DFT results

Calculations on CuSrSeF (P4/nmm) with HSE06 yield a calculated band gap of 2.43 eV. Experimentally, CuSrSeF (P4/nmm) has an optical gap of 2.8 eV (at an unstated temperature, by optical transmission, on a film). Calculations on Hf₃Si₅C₈ (P3m1) with PBEsol yield a harmonic average of the effective mass of holes over crystal directions of 0.802 m0. Calculations on the V-Cr-Mo compound V₄CrMo (Cmmm) with PET-OMat-S (machine-learned potential) (remark: without LO-TO splitting) yield a maximum zone-center phonon frequency (no LO-TO splitting) of 293 cm^-1. With PET-OMat-S (machine-learned potential), we obtain for nickel ruthenium tantalum oxide (Ni₂RuTaO₆) (R3) a G_H of 80.00 GPa, an E_Hill of 210.6 GPa, a stiffness matrix element C11 of 290.5 GPa, a stiffness matrix element C12 of 136.9 GPa, a stiffness matrix element C13 of 151.3 GPa and a stiffness matrix element C33 of 260.0 GPa. Calculations on C16H20S2 (P-1) (at 1 GPa) with HSE06+D3(BJ) yield a volume per atom of 8.5 Å³/atom. Calculations on copper silicide (Cu₇Si₂) (P3̄m1) with HSE06 yield a calculated band gap of 0.00 eV. With DD-r2SCANH, we obtain for AlGaO3 (C2/c) (-0.8% biaxial strain in the (001) plane) a calculated smallest valence-to-conduction band gap at the same k-point of 6.601 eV. As measured, AlGaO3 (alloy, R-3c) has a band gap of 6.45 eV (film, XPS energy-loss onset). With LDA, we obtain for calcium cadmium copper oxide (Ca₂CdCuO₄) (Cmmm) an E_f of -2.06 eV per atom. With MS-B86bl, we obtain for SrSnZr2O6 (R3) (at 8 GPa) a calculated smallest valence-to-conduction band gap at the same k-point of 3.105 eV. With rev-vdW-DF2, we obtain for Ge₈SiC₇ (P3m1) (biaxially strained by +0.8% in the (0001) plane) a calculated band gap of 0.00 eV. With PET-OMat-S (machine-learned potential), we obtain for titanium cobalt nickel germanide (TiCoNi₂Ge₂) (P4mm) a lowest optical phonon frequency at Γ (imaginary shown as negative) of 90.91 cm^-1. With r2SCAN, we obtain for Mg7CdO8 (R-3m) a m_e* of 0.71 m0.